Simulation summary

Task: estimate the GGA-PBEsol result for Li12Sb3As in Pm-3m, No. 221.
Answer: enthalpy of formation -0.66 eV per atom

Q: What does HSE give for Nb3VO10 in P1, No. 1?
A: The highest Γ-point phonon frequency of the simulation cell is 1058 1/cm and the energy of mixing ΔE_mix (reference states: V2O5 and Nb2O5, both in space group Cc) is -13.11 meV atom⁻¹.

Task: estimate the r²SCAN result for WAlO4 in Cmmm (+3.6% biaxial strain in the (010) plane).
Answer: mean atomic volume 10.4 Å3/atom
As measured, unstrained WAlO4 (C2/m) has a volume of 9.78 Å³/atom (diffraction).

Q: What does PBEsol+DMFT give for NbCoP in P-62m?
A: The largest persistent d-electron local moment in the paramagnet is 0.132 μB, the largest instantaneous d-electron local moment is 1.725 μB and the m*/m_band is 1.236.

Task: estimate the HSE result for PdSnIn2 in Cmmm, No. 65.
Answer: N(E) within ~0.2 eV of E_F 0.385 states/eV per atom and mean Fermi velocity ⟨v_F⟩ 9.028 10⁵ m/s

Q: What does HSE give for Ca2NiPtIn4 in Amm2, No. 38 (remark: without LO-TO splitting)?
A: The highest Γ-point phonon frequency is 198 1/cm.

Q: What does PET-MAD-S 1.6+D3(BJ) (machine-learned potential) give for Cd3PClI2 in Pm, No. 6?
A: The enthalpy of formation is -0.74 eV per atom.

Task: estimate the HSE06+D3 result for CuAgB2O4 in C2.
Answer: crystallographic density D_x 4.527 g/cc, nearest-neighbor distance averaged over all atoms 1.603 Å, a 5.903 Å, unit cell dimension b 8.459 Å, unit-cell edge length c 4.039 Å and conventional unit-cell parameter β 110.8 degrees

Q: What does AM05 give for YMn2SnSi in Cmcm (remark: doubtful: it includes the strain energy of another functional's geometry)?
A: The enthalpy of formation is -0.26 eV per atom.

Task: estimate the r²SCAN result for Ni2AuGa in P4/mmm, No. 123 (-2.4% (001) biaxial strain).
Answer: a 3.713 Å, unit-cell edge length c 3.682 Å, crystallographic density D_x 12.57 g/cc, nearest-neighbor distance averaged over all atoms 2.614 Å, minimum first-shell coordination distance d_min of Ga 2.614 Å and longest Ga bond length in the first coordination shell 2.625 Å

Task: estimate the HISS+SOC result for Ca2SnTe3 in Immm, No. 71 (under uniaxial strain of +2% in the [010] direction).
Answer: theoretical direct band gap 1.698 eV

Task: estimate the PET-MAD-S 1.6 (machine-learned potential) result for PdPt5Ag2 in Immm, No. 71.
Answer: mean atomic volume 15.7 Å3/atom

Task: estimate the PET-OMAD-S (machine-learned potential) result for Pb2SbBr in R-3m (remark: without LO-TO splitting).
Answer: highest Γ-point phonon frequency 111 1/cm

Task: estimate the GGA-PBEsol result for beryllium nitride in P63/mmc, No. 194.
Answer: mean atomic volume 6.8 Å3/atom
In experiments on Be3N2 (Ia-3), the volume is 6.75 Å³/atom (diffraction).

Task: estimate the LDA result for VMo3N4 in P-6m2, No. 187 (remark: doubtful: it includes the strain energy of another functional's geometry).
Answer: enthalpy of formation -1.03 eV per atom

Task: estimate the LDA result for W4Se3S3Te2 in P1, No. 1 (remark: doubtful: it includes the strain energy of another functional's geometry).
Answer: energy of mixing ΔE_mix (reference states: W2S3Te and W2Se3Te, both in space group Cm) 9.222 meV atom⁻¹

Task: estimate the AK13 result for CaCu2SiS4 in I-42m.
Answer: theoretical band gap 2.66 eV

Task: estimate the EAM (force field) result for Ta7W in Cmmm, No. 65.
Answer: min. optical phonon freq. at Γ (imag. as negative) 86.94 1/cm

Task: estimate the PBEsol+SOC result for LuRuSn in P4/nmm, No. 129 (in the LaRuSn lattice).
Answer: theoretical band gap 0.00 eV

Q: What does r²SCAN give for BaSr3Sn2Te6 in Cm, No. 8?
A: The mean atomic volume is 37.3 Å3/atom.

Q: What does r²SCAN give for Nb2Ta2CN3 in Pm, No. 6?
A: The ⟨d_NN⟩ (Ta site, 6-fold coordination) is 2.231 Å.

Task: estimate the TM result for Hf6N2O in P-31m, No. 162 (at 5 GPa).
Answer: N(E) within ~0.2 eV of E_F 0.662 states/eV per atom

Q: What does r²SCAN give for In4GaSb5 in R3m, No. 160 (remark: without LO-TO splitting)?
A: The highest Γ-point phonon frequency is 206 1/cm.

Q: What does r²SCAN give for TaPt in P4/mmm, No. 123?
A: The min. optical phonon freq. at Γ (imag. as negative) is 116.6 1/cm.

Task: estimate the GGA-PBEsol result for Ca2AgGa in P4/mmm, No. 123 (remark: doubtful).
Answer: mean Fermi velocity ⟨v_F⟩ 5.481 10⁵ m/s

Task: estimate the HSE result for ZrNi2As2 in P-3m1.
Answer: min. optical phonon freq. at Γ (imag. as negative) 92.38 1/cm

Q: What does SOGGA11 give for TiRhCoNi in Pmmm, No. 47?
A: The net magnetic moment μ is 0.34 μB per atom.

Q: What does r2SCAN+D3(BJ)-ATM give for RbReCl6 in R-3, No. 148 (in the CsReCl6 lattice)?
A: The net magnetic moment μ is 0.25 μB per atom.

Q: What does HSE give for Cs2Sn2Cl5I in Amm2, No. 38 (-1% (001) biaxial strain)?
A: The min. optical phonon freq. at Γ (imag. as negative) is -75.32 1/cm.

Q: What does PET-OMat-S (machine-learned potential) give for CdB2PbO6 in R-3, No. 148 (+1.2% (10-10) biaxial strain)?
A: The energy relative to the unstrained structure is 1.789 meV atom⁻¹ and the mean in-plane stress σ_∥ (positive = tensile) is 1.969 GPa.

Task: estimate the LDA result for InGeCrF6 in P3, No. 143 (under uniaxial strain of -1.5% in the [11-20] direction).
Answer: maximum local spin moment 2.696 μB

Q: What does HSE give for Sc2InAl3N6 in P-3m1 (+1.6% biaxial strain in the (0001) plane, other dimensions held)?
A: The theoretical band gap is 2.42 eV.